Computed values

compound	symmetry	case	experiment	functional	atomic volume [Å³ per atom]
ordered TiIn0.8Al0.2	P4/mmm	-	-	DFT (r2SCAN)	18.5
CaZn2	P63/mmc	-	-	DFT (PBEsol)	19.0
SrAu2In2	Pnma	-	volume 24.10 Å³/atom (273 K, diffraction)	DFT (PBEsol)	24.2
RhZn4	I4/m	-	-	DFT (r2SCAN)	13.6
Y4AuAl12	Im-3m	-	-	DFT (r2SCAN)	19.1
Ti2NbSi	P42/n	-	-	DFT (r2SCAN)	16.6
low-temperature LaIr2Si2	-	-	volume 17.18 Å³/atom (diffraction)	DFT (r2SCAN)	17.6
CdCr2Se3S	Imm2	-	-	DFT (r2SCAN)	21.7
Ca5Ga2Sb6	Pbam	-	-	r2SCAN+rVV10	28.7
G-phase Ti6Ni7Al16	-	-	-	DFT (r2SCAN)	13.9
HfTi2Sb	P42/mmc	-	-	DFT (PBEsol)	18.4
DyFe6GaGe5	P-6m2	-	-	DFT (r2SCAN)	14.3
ordered W0.5Mo0.5	Fd-3m	-	-	DFT (r2SCAN)	15.8
Sr2(O2)F2	C2/m	-	-	r2SCAN+rVV10	14.8
Sc5Co	Cmcm	-	-	DFT (r2SCAN)	22.2
Ca5Al2	Ibam	-	-	DFT (r2SCAN)	32.0
ThCo2Sn2	P4/nmm	-	-	DFT (r2SCAN)	19.9
AgCd2AlS4	I-42m	-	-	r2SCAN+rVV10	22.9
Mo3Mn3B8	Pmm2	-	-	DFT (r2SCAN)	8.9
Li3TmNi8	R3m	-	-	DFT (r2SCAN)	12.6
3C-aluminium nitride	-	-	AlN (P63mc): volume 10.43 Å³/atom (diffraction)	r2SCAN+rVV10	10.4
KC4H4O5N2SF·H2O	P-1	-	volume 10.62 Å³/atom (diffraction)	HSE06+D3	10.4
Sr5B4SeO14	P4/mnc	-	-	DFT (r2SCAN)	12.2
ZrTi3C2	P-3m1	-	-	revTPSS	14.1
MgVP4O12	C2/c	-	-	hybrid DFT (HSE06)	12.2
Zr5Se8	Cm	-	-	r2SCAN+rVV10	23.6
Pr3Pd2Ge3	Cmcm	treated as non-magnetic	-	DFT (r2SCAN)	23.3
CuCdF4	I4/mcm	-	volume 12.21 Å³/atom (293 K, diffraction)	r2SCAN+U	12.2
TlSe-type InGaSe2	I4/mcm	-	-	r2SCAN+rVV10	25.4
omega-zirconium	-	treated as non-magnetic	Zr (Im-3m): volume 23.72 Å³/atom (diffraction)	DFT (r2SCAN)	23.1
BaLaF5	P4/nmm	-	-	DFT (r2SCAN)	15.5
BaSbF5	Pbcm	-	volume 17.44 Å³/atom (diffraction)	DFT (r2SCAN)	17.6